Calculated properties

* Ga2AlBN4 (P-42m): PET-OMat-S+D3(BJ) (machine-learned potential) (remark: without LO-TO splitting) top zone-centre optical mode 751 cm-1
* cubic perovskite caesium cadmium bromide (#221): DFT-PBE average volume per atom 35.6 A^3/atom; vs experiment: volume 30.28 Å³/atom (diffraction)